DFT results

formula & space group & system & theory & result & experimental value \\
\hline
rock-salt TlCl & - & biaxial ε∥ = +1%, (110) plane & GGA-PBEsol & average volume per atom 32.0 Å³/atom & unstrained TlCl (Pm-3m): volume = 29.68 Å³/atom (diffraction) \\
sudovikovite (PtSe2) & - & - & r²SCAN+D3(BJ) & lowest optical phonon frequency at Γ (imaginary shown as negative) 176.2 cm^-1 & - \\
AlCsAsH & P3m1, No. 156 & biaxial ε∥ = +0.8%, (0001) plane & DD-r²SCANH & theoretical electronic band gap 3.08 eV & - \\
TiMnV4Mo2 & Pmmn & -2.4% biaxial strain in the (001) plane & SevenNet-l3i5 (machine-learned potential) & average volume per atom 13.7 Å³/atom & - \\